DFT results

[r2SCAN+rVV10] AgSbP₂Se₆ (P3̄1c, trigonal): total magnetic moment per atom = 0.0 μB/atom
[HSE] LiBO2 (P21/c): calculated direct gap E_g^dir = 7.73 eV; vs observed: optical gap = 7.56 eV (vacuum-UV transmission cutoff)